We ran LDA on GaAl2N3 in Immm (at 2 GPa) and found that its calculated VBM–CBM gap is 2.67 eV. Measurements on GaAl2N3 (alloy, P63mc) find a band gap of 4.87 eV (film, optical transmittance and reflectance).